The (010) facet of monoclinic Pb4SnS5 (C2/m, No. 12) (4.1 Å film) was studied in N12-SX, where its theoretical band gap equals 2.34 eV. In the lab, bulk Pb0.8Sn0.2S (alloy, Pnma) shows a band gap of 1.22 eV (295 K, diffuse reflectance).

A (111) film of ThPb3 (about 11 Å thick, with Bi for the outermost Pb) was studied in LDA, where its theoretical band gap equals 0.00 eV.

The (010) facet of orthorhombic TaW3 (Immm, No. 71) (4.5 Å film) was studied in rMS-RPBEl, where its theoretical band gap equals 0.00 eV.

The (001) facet of orthorhombic NiCuAl (Cmcm, No. 63) (5.7 Å film) was studied in HSE06, where its theoretical band gap equals 0.00 eV.